Relaxed structures from a DFT study of Li on Y's site in Y3Al5O12 (Ia-3d)

They can include metastable forms and reference structures, such as a clean host or a free molecule. Learned potentials proposed many of the starting structures, and made any amorphous part.

A periodic cell (Al20LiO48Y11, charge -1, atomic moments summing to 0.9 μB), relaxed in r2SCAN with forces of up to 0.14 eV/Å left:
80
Lattice="6.0052 6.0052 -6.0052 6.0052 6.0052 6.0052 6.0052 -6.0052 -6.0052" pbc="T T T"
O 11.681 0.627 -10.238
Al 10.61 -0.005 -9.004
Al 9.042 2.989 -9.011
O 13.271 2.553 -8.615
O 9.43 1.2 -8.414
Al 12.029 3.01 -7.485
O 8.437 3.34 -7.224
O 7.826 -0.38 -6.615
O 6.646 -4.227 -6.389
O 11.425 1.783 -6.369
O 12.633 4.216 -6.341
Al 9.042 -1.516 -6.014
Al 6.033 -0.018 -6.003
Y 9.046 1.485 -6.007
Al 9.041 4.481 -6.019
Y 15.05 4.499 -5.997
Al 6.054 5.996 -5.987
Al 12.032 6 -5.995
O 6.639 1.769 -5.648
O 7.815 5.602 -5.483
O 10.253 -0.387 -5.395
O 13.829 6.366 -5.388
O 8.436 -2.633 -4.797
O 14.447 2.647 -4.777
O 9.65 3.362 -4.792
Y 6.053 -3.053 -4.479
Al 6.035 2.98 -4.507
Y 12.03 2.998 -4.494
O 6.413 -0.605 -4.216
O 12.385 0.61 -4.192
O 11.647 5.408 -4.203
O 8.679 1.194 -3.611
O 15.435 4.792 -3.591
O 9.399 7.222 -3.647
O 4.817 2.383 -3.373
O 7.263 3.519 -3.39
Li 7.594 5.74 -3.416
O 13.252 8.384 -3.366
Y 4.537 -0.013 -3.001
Al 7.543 -0.015 -2.997
Y 10.537 -0.013 -2.991
Al 3.04 3 -2.997
Al 9.02 3.008 -2.999
Al 10.473 5.998 -2.992
Y 13.543 5.996 -3
Al 9.024 8.967 -3.002
O 4.809 -2.403 -2.621
O 10.816 2.4 -2.62
O 13.252 3.606 -2.631
O 8.689 -1.211 -2.379
O 2.66 1.206 -2.407
O 9.421 4.749 -2.354
O 6.408 0.576 -1.782
O 11.65 6.59 -1.788
O 5.624 5.33 -1.738
Y 6.058 3.027 -1.516
Al 12.039 3.002 -1.493
Y 12.033 8.989 -1.499
O 8.421 2.606 -1.207
O 3.628 3.35 -1.216
O 9.653 8.626 -1.202
O 4.253 -0.385 -0.606
O 10.258 0.367 -0.589
O 11.448 4.205 -0.351
O 7.802 6.377 -0.434
Y 3.014 1.474 0.032
Al 9.04 1.496 0.015
Y 9.019 4.51 -0.038
Al 6.042 5.991 -0.004
Al 9.046 7.509 0.023
O 5.434 1.776 0.36
O 6.636 4.198 0.394
O 11.424 10.201 0.371
O 10.265 6.37 0.611
O 9.634 2.637 1.218
Al 6.031 2.975 1.504
O 8.662 4.78 2.416
O 4.811 3.578 2.634
Al 7.531 5.995 3.008
O 6.388 5.377 4.21

A periodic cell (Al20LiO48Y11, charge -1, atomic moments summing to 0.9 μB), relaxed in r2SCAN with forces of up to 0.12 eV/Å left:
80
Lattice="6.0052 6.0052 -6.0052 6.0052 6.0052 6.0052 6.0052 -6.0052 -6.0052" pbc="T T T"
O 11.638 0.651 -10.25
Al 10.581 -0.002 -9.01
O 13.243 2.505 -8.624
O 9.405 1.205 -8.417
Al 12.013 3.013 -7.498
O 8.416 3.35 -7.229
O 7.8 -0.369 -6.62
O 6.615 -4.211 -6.394
O 11.403 1.792 -6.376
O 12.616 4.222 -6.355
Al 9.016 -1.506 -6.018
Y 9.022 1.495 -6.012
Al 9.019 4.492 -6.019
Y 15.026 4.507 -6.001
Al 6.023 6.005 -5.984
O 6.61 1.782 -5.658
O 7.783 5.621 -5.531
O 10.233 -0.377 -5.41
O 13.806 6.372 -5.392
O 8.404 -2.619 -4.799
O 14.42 2.651 -4.785
O 9.625 3.371 -4.796
Y 6.031 -3.037 -4.487
Al 6.007 2.991 -4.515
Y 12.008 3.007 -4.502
O 6.386 -0.59 -4.22
O 12.366 0.62 -4.204
O 11.626 5.412 -4.211
O 8.66 1.203 -3.618
O 15.409 4.797 -3.597
O 9.385 7.242 -3.648
O 4.79 2.394 -3.38
O 7.241 3.487 -3.387
O 13.229 8.394 -3.371
Al 3.016 -3.008 -3.008
Y 4.512 0 -3.003
Al 7.518 -0.001 -3.003
Y 10.516 -0.001 -3.006
Al 3.015 3.006 -3
Al 8.998 3.024 -3.003
Al 10.449 6.004 -3.005
Y 13.519 6.005 -3.004
Al 8.995 8.986 -3.002
Li 7.525 6.081 -2.935
O 4.79 -2.395 -2.627
O 10.793 2.411 -2.629
O 13.228 3.616 -2.637
O 8.66 -1.204 -2.389
O 2.634 1.215 -2.411
O 9.396 4.762 -2.355
O 6.386 0.589 -1.787
O 5.632 5.354 -1.763
O 11.624 6.597 -1.798
Y 6.031 3.038 -1.52
Al 12.012 3.017 -1.5
Y 12.007 9.001 -1.506
O 8.404 2.617 -1.207
O 3.603 3.359 -1.218
O 9.625 8.637 -1.211
O 4.232 -0.378 -0.609
O 10.233 0.375 -0.596
O 7.787 6.387 -0.498
O 11.419 4.22 -0.358
Al 6.006 0.004 0.002
Y 2.988 1.482 0.035
Al 9.016 1.503 0.012
Y 8.992 4.522 -0.035
Al 6.027 6.005 -0.022
Al 12.01 6.001 -0.004
Al 9.016 7.514 0.01
O 5.413 1.785 0.355
O 6.617 4.211 0.387
O 11.402 10.217 0.368
O 10.237 6.382 0.607
O 9.61 2.644 1.216
Al 6.008 2.987 1.497
O 8.639 4.789 2.409
O 4.787 3.589 2.626
Al 7.506 6.005 3.001
O 6.359 5.383 4.199

A periodic cell (Al20LiO48Y11, charge -2), relaxed in r2SCAN with forces of up to 0.15 eV/Å left:
80
Lattice="6.0052 6.0052 -6.0052 6.0052 6.0052 6.0052 6.0052 -6.0052 -6.0052" pbc="T T T"
O 11.615 0.659 -10.267
Al 9 -2.996 -9
Al 10.586 0.003 -9.019
Al 14.985 2.981 -9.012
O 13.221 2.48 -8.615
O 9.389 1.213 -8.431
Al 12.002 3.024 -7.502
O 8.404 3.347 -7.235
O 7.786 -0.365 -6.623
O 6.602 -4.207 -6.404
O 11.381 1.811 -6.373
O 12.604 4.231 -6.357
Al 8.999 -1.504 -6.017
Al 12.016 0.009 -6.036
Y 9.002 1.497 -6.012
Al 8.998 4.503 -6.03
Y 15.02 4.515 -6.003
Al 6.02 6.007 -5.973
O 6.585 1.78 -5.673
O 7.778 5.63 -5.569
O 10.213 -0.371 -5.409
O 13.795 6.375 -5.393
O 8.377 -2.609 -4.793
O 14.401 2.665 -4.786
O 9.611 3.377 -4.811
Y 6.011 -3.07 -4.491
Al 5.992 2.982 -4.514
Y 11.986 3.018 -4.498
O 6.364 -0.58 -4.222
O 12.351 0.624 -4.21
O 11.608 5.42 -4.217
O 8.662 1.193 -3.632
O 15.393 4.802 -3.596
O 9.368 7.261 -3.631
O 4.759 2.394 -3.385
O 7.213 3.441 -3.388
O 13.208 8.398 -3.379
Y 4.491 0.009 -3.005
Al 7.506 0.007 -3.012
Y 10.501 -0.002 -3.006
Al 8.973 3.045 -3.01
Al 10.409 6.003 -3.009
Y 13.498 6.012 -3.003
Li 7.494 6.347 -2.683
O 4.777 -2.391 -2.635
O 10.784 2.405 -2.637
O 13.208 3.626 -2.639
O 8.642 -1.202 -2.39
O 2.614 1.219 -2.418
O 9.373 4.76 -2.355
O 6.373 0.591 -1.795
O 5.628 5.391 -1.759
O 11.606 6.59 -1.802
Al 11.992 3.019 -1.503
Y 6.016 3.083 -1.542
Y 11.989 9.013 -1.515
O 8.388 2.616 -1.212
O 3.58 3.355 -1.212
O 9.613 8.648 -1.203
O 4.227 -0.376 -0.618
O 10.21 0.375 -0.608
O 7.773 6.413 -0.521
O 11.409 4.216 -0.349
Y 8.977 4.538 -0.079
Al 5.992 0.017 -0.005
Al 9.004 1.51 0.007
Al 11.989 6 -0.011
Al 8.997 7.521 0.016
Y 2.972 1.472 0.071
O 5.408 1.8 0.338
O 6.611 4.223 0.384
O 11.384 10.209 0.368
O 10.216 6.384 0.606
O 9.582 2.666 1.204
Al 5.989 2.999 1.489
O 8.625 4.796 2.414
O 4.778 3.612 2.622
Al 9.003 3.004 2.987
Al 7.486 6.008 3.001
O 6.335 5.385 4.191

A periodic cell (Al20LiO48Y11, charge -2), relaxed in r2SCAN with forces of up to 0.15 eV/Å left:
80
Lattice="6.0052 6.0052 -6.0052 6.0052 6.0052 6.0052 6.0052 -6.0052 -6.0052" pbc="T T T"
O 11.638 0.608 -10.255
Al 10.599 -0.02 -8.999
O 13.22 2.541 -8.623
O 9.396 1.191 -8.424
Al 12.001 3.005 -7.497
O 8.399 3.325 -7.23
O 7.796 -0.387 -6.621
O 6.617 -4.237 -6.394
O 11.383 1.789 -6.37
O 12.601 4.21 -6.342
Al 9.01 -1.526 -6.016
Y 9.02 1.473 -6.014
Al 9.003 4.472 -6.026
Y 15.018 4.494 -6.004
Al 6.02 5.981 -5.971
Al 11.999 5.995 -6.002
O 6.599 1.758 -5.662
O 7.786 5.587 -5.482
O 10.214 -0.392 -5.392
O 13.798 6.355 -5.393
O 8.392 -2.633 -4.798
O 14.412 2.648 -4.78
O 9.616 3.347 -4.807
Y 6.018 -3.098 -4.471
Al 5.998 2.961 -4.511
Y 11.994 2.985 -4.491
O 6.378 -0.609 -4.218
O 12.341 0.606 -4.187
O 11.616 5.4 -4.207
O 9.361 7.222 -3.651
O 8.653 1.181 -3.622
O 15.401 4.781 -3.589
O 4.775 2.371 -3.376
O 7.221 3.48 -3.399
O 13.214 8.368 -3.371
Li 7.642 5.74 -3.333
Y 4.495 -0.023 -3.006
Al 7.513 -0.024 -3.002
Y 10.504 -0.019 -2.996
Al 3.004 2.988 -2.994
Al 8.982 3.011 -3.007
Al 10.424 5.993 -3.002
Y 13.511 5.985 -3.003
Al 8.974 8.949 -3
Al 15.013 8.986 -3.016
O 4.768 -2.409 -2.626
O 10.786 2.39 -2.623
O 13.218 3.599 -2.631
O 8.663 -1.213 -2.377
O 2.624 1.194 -2.416
O 9.35 4.753 -2.394
O 6.373 0.561 -1.79
O 11.615 6.573 -1.793
O 5.595 5.327 -1.728
Al 12.004 2.992 -1.493
Y 6.017 3.06 -1.528
Y 11.991 8.982 -1.512
O 8.39 2.596 -1.215
O 3.581 3.324 -1.21
O 9.612 8.616 -1.2
O 4.219 -0.397 -0.61
O 10.222 0.356 -0.6
O 7.774 6.371 -0.434
O 11.414 4.193 -0.349
Y 8.976 4.524 -0.077
Al 9.008 1.488 0.008
Al 6.02 5.981 -0.028
Al 12 5.974 -0.001
Al 8.999 7.494 0.024
Y 2.982 1.458 0.064
O 5.408 1.772 0.343
O 6.608 4.189 0.399
O 11.389 10.183 0.365
O 10.234 6.365 0.612
O 9.588 2.64 1.206
Al 5.991 2.966 1.499
O 8.623 4.771 2.412
O 4.78 3.576 2.633
Al 7.491 5.987 3.002
O 6.355 5.365 4.211

A periodic cell (Al20LiO48Y11, charge -2), relaxed in r2SCAN:
80
Lattice="6.0052 6.0052 -6.0052 6.0052 6.0052 6.0052 6.0052 -6.0052 -6.0052" pbc="T T T"
O 11.614 0.662 -10.277
Al 10.6 -0.003 -9.022
O 13.231 2.48 -8.61
O 9.401 1.201 -8.429
Al 12.009 3.023 -7.499
O 8.415 3.335 -7.238
O 7.799 -0.374 -6.625
O 6.615 -4.21 -6.406
O 11.394 1.801 -6.376
O 12.616 4.225 -6.354
Al 9.011 -1.514 -6.02
Y 9.017 1.491 -6.011
Al 9.012 4.491 -6.037
Y 15.028 4.51 -6.003
Al 6.029 6.003 -5.976
O 6.599 1.772 -5.676
O 7.79 5.621 -5.59
O 10.227 -0.382 -5.412
O 13.807 6.37 -5.39
O 8.389 -2.617 -4.795
O 14.409 2.656 -4.786
O 9.622 3.372 -4.809
Y 6.018 -3.072 -4.487
Al 6.003 2.973 -4.52
Y 11.995 3.007 -4.502
O 6.38 -0.581 -4.223
O 12.366 0.613 -4.216
O 11.617 5.417 -4.217
O 8.672 1.188 -3.635
O 15.408 4.793 -3.594
O 9.376 7.251 -3.632
O 4.768 2.388 -3.391
O 7.224 3.421 -3.389
O 13.22 8.392 -3.379
Y 4.506 0.001 -3.004
Al 7.52 0.002 -3.011
Y 10.509 -0.006 -3.012
Al 3.005 3.002 -2.996
Al 8.985 3.034 -3.008
Al 10.419 5.994 -3.009
Y 13.513 6.004 -3.007
Al 8.992 8.978 -3.006
O 4.784 -2.396 -2.631
O 10.796 2.392 -2.639
O 13.217 3.62 -2.641
Li 7.495 6.376 -2.634
O 8.653 -1.211 -2.392
O 2.622 1.212 -2.424
O 9.407 4.738 -2.343
O 6.387 0.582 -1.793
O 5.64 5.38 -1.761
O 11.618 6.586 -1.804
Al 12 3.014 -1.505
Y 6.027 3.067 -1.542
Y 12.002 9.005 -1.515
O 8.398 2.604 -1.21
O 3.59 3.347 -1.216
O 9.625 8.64 -1.204
O 4.241 -0.385 -0.617
O 10.224 0.367 -0.612
O 7.789 6.404 -0.524
O 11.426 4.209 -0.348
Y 8.997 4.522 -0.073
Al 6.005 0.01 -0.003
Al 9.019 1.501 0.009
Al 6.022 6.004 -0.032
Al 12.005 5.992 -0.012
Al 9.011 7.516 0.017
Y 2.983 1.464 0.062
O 5.419 1.79 0.341
O 6.625 4.216 0.383
O 11.397 10.206 0.366
O 10.23 6.379 0.604
O 9.595 2.657 1.205
Al 6.003 2.991 1.487
O 8.634 4.788 2.419
O 4.788 3.599 2.618
Al 9.015 2.994 2.987
Al 7.493 6 3.002
O 6.341 5.375 4.188

A periodic cell (Al20LiO48Y11, atomic moments summing to 1.7 μB), relaxed in r2SCAN with forces of up to 0.18 eV/Å left:
80
Lattice="6.0052 6.0052 -6.0052 6.0052 6.0052 6.0052 6.0052 -6.0052 -6.0052" pbc="T T T"
O 11.674 0.613 -10.21
Al 10.53 0.022 -9.037
Al 14.98 2.997 -8.986
O 13.237 2.508 -8.63
O 9.387 1.213 -8.409
Al 12.009 3.008 -7.497
O 8.403 3.36 -7.224
O 7.794 -0.371 -6.608
O 6.603 -4.214 -6.383
O 11.401 1.79 -6.369
O 12.611 4.223 -6.357
Al 9.012 -1.503 -6.011
Y 9.009 1.503 -6.014
Al 9.012 4.501 -6.017
Y 15.017 4.503 -6.004
Al 6.032 5.99 -5.994
Al 12.007 6.002 -6.002
O 6.606 1.784 -5.642
O 7.794 5.633 -5.483
O 10.24 -0.372 -5.426
O 13.802 6.379 -5.398
O 8.417 -2.636 -4.799
O 14.417 2.646 -4.784
O 9.614 3.372 -4.796
Y 6.033 -3.027 -4.478
Al 6.009 3.003 -4.505
Y 12.006 3.016 -4.506
O 6.379 -0.604 -4.219
O 12.36 0.629 -4.181
O 11.635 5.41 -4.207
O 8.652 1.199 -3.621
O 15.397 4.801 -3.605
O 9.372 7.219 -3.623
O 4.796 2.394 -3.368
O 7.23 3.549 -3.372
Li 7.519 5.929 -3.396
O 13.222 8.403 -3.375
Al 3.006 -3 -2.999
Y 4.511 -0.005 -3.002
Al 7.512 -0.006 -3.005
Y 10.51 0.002 -2.986
Al 3.016 3.009 -3.009
Al 8.971 2.998 -3.026
Al 10.496 6.02 -3.001
Y 13.515 6.01 -2.997
O 4.785 -2.395 -2.626
O 10.773 2.439 -2.626
O 13.227 3.608 -2.63
O 8.66 -1.195 -2.384
O 2.636 1.221 -2.395
O 9.413 4.772 -2.377
O 6.386 0.6 -1.785
O 11.636 6.608 -1.789
O 5.579 5.376 -1.743
Y 6.055 2.975 -1.516
Al 12.006 3.017 -1.493
Y 12.007 9 -1.501
O 8.413 2.63 -1.21
O 3.633 3.393 -1.23
O 9.618 8.637 -1.211
O 4.225 -0.369 -0.612
O 10.239 0.373 -0.58
O 7.764 6.375 -0.493
O 11.394 4.225 -0.366
Y 2.976 1.486 -0.005
Al 9.019 1.505 0.012
Y 8.974 4.52 0.005
Al 6.029 6.029 0.033
Al 12.004 6.006 0.002
Al 9.005 7.515 0
O 5.393 1.776 0.371
O 6.591 4.211 0.375
O 11.405 10.218 0.367
O 10.218 6.377 0.606
O 9.613 2.64 1.224
Al 5.993 2.991 1.501
O 8.632 4.795 2.405
O 4.766 3.576 2.631
Al 7.505 6.009 3.015
O 6.358 5.386 4.206

A periodic cell (Al20LiO48Y11, atomic moments summing to 1.7 μB), relaxed in r2SCAN with forces of up to 0.27 eV/Å left:
80
Lattice="6.0052 6.0052 -6.0052 6.0052 6.0052 6.0052 6.0052 -6.0052 -6.0052" pbc="T T T"
O 11.63 0.629 -10.237
Al 10.533 -0.003 -9.01
Al 9.014 3.001 -9.007
Al 14.989 2.999 -8.994
O 13.242 2.484 -8.639
O 9.389 1.208 -8.411
Al 12.014 3.005 -7.506
O 8.411 3.354 -7.226
O 7.797 -0.37 -6.617
O 6.598 -4.214 -6.378
O 11.4 1.789 -6.383
O 12.61 4.218 -6.364
Al 9.013 -1.506 -6.019
Y 9.009 1.503 -6.009
Al 9.008 4.495 -6.013
Y 15.014 4.501 -6.01
Al 6.028 5.987 -6.007
Al 12.007 6.001 -6.008
O 6.604 1.785 -5.653
O 7.777 5.63 -5.497
O 10.239 -0.374 -5.433
O 13.801 6.373 -5.4
O 8.416 -2.635 -4.801
O 14.416 2.649 -4.792
O 9.622 3.374 -4.796
Y 6.042 -2.996 -4.489
Al 6.008 2.998 -4.511
Y 12.012 3.001 -4.509
O 6.381 -0.597 -4.218
O 12.359 0.621 -4.201
O 11.633 5.402 -4.217
O 8.66 1.198 -3.622
O 15.393 4.794 -3.607
O 9.393 7.231 -3.633
O 4.79 2.396 -3.379
O 7.239 3.515 -3.379
O 13.223 8.398 -3.377
Y 4.494 -0.001 -3.006
Al 7.517 -0.001 -3.005
Y 10.516 0 -3.006
Al 8.986 3.006 -3.022
Li 7.52 6.026 -2.967
Al 10.49 6.003 -3.006
Y 13.511 6.004 -3.005
O 4.79 -2.398 -2.633
O 10.78 2.428 -2.629
O 13.223 3.61 -2.636
O 8.661 -1.199 -2.39
O 2.626 1.216 -2.404
O 9.392 4.777 -2.381
O 6.38 0.596 -1.793
O 5.629 5.374 -1.782
O 11.632 6.606 -1.795
Y 6.041 2.997 -1.524
Al 12.009 3.014 -1.497
Y 12.013 9.006 -1.502
O 8.416 2.634 -1.21
O 3.618 3.374 -1.23
O 9.621 8.635 -1.215
O 4.221 -0.377 -0.609
O 10.239 0.373 -0.577
O 7.779 6.378 -0.521
O 11.399 4.227 -0.371
Y 2.974 1.48 -0.008
Al 9.012 1.504 0.008
Y 8.979 4.527 0.001
Al 6.03 6.021 -0.005
Al 12.008 6.007 -0.003
Al 9.007 7.511 0.001
O 5.395 1.777 0.363
O 6.599 4.211 0.366
O 11.4 10.219 0.371
O 10.228 6.381 0.603
O 9.623 2.628 1.223
Al 6.003 2.989 1.49
O 8.631 4.788 2.397
O 4.774 3.574 2.623
Al 7.502 6.004 2.999
Al 9.013 9.008 2.995
O 6.354 5.382 4.193

A periodic cell (Al20LiO48Y11, charge -1, atomic moments summing to 0.9 μB), relaxed in r2SCAN:
80
Lattice="6.0052 6.0052 -6.0052 6.0052 6.0052 6.0052 6.0052 -6.0052 -6.0052" pbc="T T T"
O 11.636 0.65 -10.251
Al 10.58 -0.002 -9.011
O 13.24 2.511 -8.627
O 9.402 1.204 -8.419
Al 12.008 3.014 -7.5
O 8.411 3.35 -7.23
O 7.797 -0.369 -6.622
O 6.613 -4.211 -6.395
O 11.4 1.791 -6.379
O 12.61 4.223 -6.357
Al 9.013 -1.506 -6.021
Y 9.019 1.496 -6.014
Al 9.014 4.492 -6.021
Y 15.022 4.508 -6.004
Al 6.022 6.005 -5.985
O 6.605 1.781 -5.66
O 7.782 5.622 -5.525
O 10.231 -0.377 -5.415
O 13.802 6.372 -5.395
O 8.401 -2.619 -4.801
O 14.416 2.653 -4.788
O 9.622 3.371 -4.799
Y 6.027 -3.038 -4.487
Al 6.003 2.99 -4.517
Y 12.004 3.006 -4.505
O 6.382 -0.591 -4.223
O 12.362 0.619 -4.206
O 11.62 5.412 -4.212
O 9.383 7.243 -3.651
O 8.656 1.202 -3.622
O 15.407 4.798 -3.598
O 4.785 2.393 -3.383
O 7.235 3.49 -3.389
O 13.224 8.393 -3.372
Al 3.011 -3.008 -3.009
Y 4.506 -0.001 -3.006
Al 7.513 -0.001 -3.006
Y 10.512 0 -3.007
Al 3.01 3.006 -3.003
Al 8.991 3.024 -3.007
Li 7.517 6.018 -2.977
Al 10.445 6.004 -3.006
Y 13.515 6.004 -3.006
Al 8.991 8.985 -3.004
O 4.784 -2.395 -2.628
O 10.788 2.412 -2.63
O 13.224 3.615 -2.639
O 8.656 -1.203 -2.39
O 2.63 1.215 -2.415
O 9.384 4.765 -2.36
O 6.381 0.589 -1.789
O 5.632 5.354 -1.767
O 11.62 6.595 -1.8
Y 6.026 3.037 -1.522
Al 12.009 3.016 -1.502
Y 12.004 9.001 -1.508
O 8.402 2.617 -1.211
O 3.6 3.359 -1.221
O 9.622 8.638 -1.212
O 4.227 -0.378 -0.611
O 10.231 0.375 -0.596
O 7.783 6.386 -0.494
O 11.414 4.218 -0.36
Al 6.001 0.003 0.001
Y 2.984 1.483 0.031
Al 9.012 1.504 0.01
Y 8.989 4.521 -0.036
Al 6.023 6.004 -0.027
Al 12.006 6 -0.007
Al 9.013 7.515 0.008
O 5.409 1.785 0.353
O 6.614 4.21 0.385
O 11.399 10.217 0.367
O 10.232 6.381 0.605
O 9.606 2.644 1.215
Al 6.004 2.987 1.495
O 8.635 4.788 2.409
O 4.783 3.591 2.624
Al 7.502 6.004 2.999
O 6.357 5.385 4.2

A periodic cell (Al40LiO96Y23, charge -2), relaxed in r2SCAN:
160
Lattice="0 0 -12.0104 0 12.0104 0 12.0104 0 0" pbc="T T T"
Al 9.013 1.495 -12.007
Y 9.014 4.496 -12.003
Al 0 5.994 -12.006
Y 2.999 7.5 -12
Al 9.002 7.508 -12.009
Y 9.024 10.509 -11.997
Al 0.024 12.005 -11.975
Al 6.001 12.008 -12.003
Y 2.979 1.463 -11.934
O 0.596 7.783 -11.669
O 5.422 1.787 -11.645
O 6.608 4.216 -11.637
O 11.388 10.205 -11.648
O 1.782 11.618 -11.536
O 7.796 0.362 -11.403
O 4.223 5.63 -11.422
O 10.215 6.373 -11.407
O 9.59 2.638 -10.795
O 2.389 3.389 -10.798
O 8.398 8.639 -10.796
O 3.625 9.37 -10.813
Y 0.022 2.926 -10.471
Al 6 3 -10.503
Y 5.989 9.021 -10.509
Al 12.007 8.99 -10.517
O 11.636 0.639 -10.258
O 0.372 5.422 -10.224
O 6.378 6.606 -10.227
O 5.617 11.41 -10.215
O 3.374 1.248 -9.643
O 8.634 4.792 -9.615
O 2.663 7.198 -9.634
O 9.396 10.803 -9.608
O 7.217 2.395 -9.37
O 4.795 3.619 -9.372
O 10.774 8.395 -9.39
O 1.22 9.483 -9.399
Li 1.513 0.014 -8.984
Al 4.419 0 -9.008
Y 7.507 -0.001 -9.008
Al 10.595 0 -9.008
Al 2.979 2.968 -9.002
Al 9.012 2.995 -9.006
Al 1.513 6.005 -9.008
Y 4.505 6.006 -9.007
Al 7.506 6.005 -9.008
Y 10.522 6.006 -9.007
Al 2.978 9.043 -9.013
Al 9.012 9.016 -9.01
O 1.22 2.524 -8.615
O 10.774 3.616 -8.625
O 4.794 8.392 -8.643
O 7.217 9.615 -8.646
O 9.396 1.207 -8.408
O 2.662 4.812 -8.382
O 8.634 7.219 -8.4
O 3.374 10.763 -8.371
O 5.618 0.599 -7.8
O 6.378 5.405 -7.788
O 0.372 6.589 -7.792
O 11.637 11.374 -7.759
Y 5.989 2.989 -7.507
Al 12.007 3.021 -7.498
Al 6 9.011 -7.513
Y 0.023 9.084 -7.545
O 3.626 2.64 -7.203
O 8.398 3.371 -7.22
O 2.389 8.621 -7.217
O 9.59 9.373 -7.221
O 10.215 5.637 -6.607
O 4.223 6.381 -6.593
O 7.796 11.648 -6.613
O 1.782 0.392 -6.486
O 11.388 1.805 -6.368
O 6.608 7.794 -6.378
O 5.422 10.223 -6.37
O 0.596 4.228 -6.347
Y 2.98 10.547 -6.08
Al 0.024 0.005 -6.04
Al 6.001 0.002 -6.013
Al 3.006 1.509 -5.988
Y 9.024 1.501 -6.019
Y 2.999 4.511 -6.015
Al 9.002 4.503 -6.007
Al 0 6.016 -6.009
Al 6.005 6.007 -6.005
Al 3.003 7.517 -5.998
Y 9.014 7.515 -6.012
Al 9.013 10.515 -6.008
O 6.615 1.788 -5.636
O 5.408 4.219 -5.632
O 11.399 7.795 -5.649
O 0.614 10.22 -5.618
O 4.238 0.382 -5.392
O 7.792 5.639 -5.399
O 1.79 6.381 -5.391
O 10.218 11.646 -5.388
O 2.406 2.661 -4.78
O 9.605 3.375 -4.789
O 3.614 8.652 -4.792
O 8.404 9.381 -4.791
Y 0.003 2.992 -4.497
Al 6.011 3.001 -4.505
Al -0.001 9.001 -4.514
Y 5.999 9.015 -4.512
O 0.341 0.626 -4.196
O 11.638 5.41 -4.215
O 5.641 6.609 -4.215
O 6.378 11.403 -4.216
O 8.635 1.22 -3.603
O 3.375 4.792 -3.597
O 9.372 7.218 -3.607
O 2.63 10.794 -3.586
O 4.798 2.4 -3.37
O 7.221 3.609 -3.369
O 1.212 8.393 -3.378
O 10.79 9.596 -3.378
Al 1.489 0 -3.002
Y 4.491 0 -3.002
Al 7.507 0 -3.002
Y 10.507 0 -3.002
Al 3.003 2.998 -2.991
Al 9.007 3.002 -3.001
Y 1.501 6.005 -3.003
Al 4.507 6.005 -3.002
Y 7.506 6.005 -3.003
Al 10.506 6.005 -3.003
Al 3.003 9.011 -3.014
Al 9.007 9.008 -3.004
O 10.79 2.414 -2.627
O 1.213 3.617 -2.627
O 7.221 8.401 -2.636
O 4.798 9.611 -2.634
O 2.63 1.216 -2.419
O 9.372 4.793 -2.398
O 3.374 7.218 -2.409
O 8.634 10.791 -2.402
O 6.379 0.608 -1.789
O 5.641 5.401 -1.79
O 11.639 6.599 -1.79
O 0.34 11.384 -1.81
Al -0.001 3.01 -1.491
Y 5.999 2.995 -1.493
Y 0.004 9.018 -1.508
Al 6.011 9.009 -1.5
O 8.405 2.63 -1.214
O 3.614 3.358 -1.213
O 9.605 8.635 -1.216
O 2.407 9.349 -1.225
O 10.218 0.365 -0.617
O 1.79 5.629 -0.615
O 7.792 6.372 -0.606
O 4.239 11.628 -0.613
O 0.614 1.791 -0.387
O 11.399 4.215 -0.356
O 5.407 7.791 -0.373
O 6.615 10.223 -0.369
Al 3.003 4.493 -0.006
Al 6.005 6.004 0.001
Al 3.006 10.501 -0.018
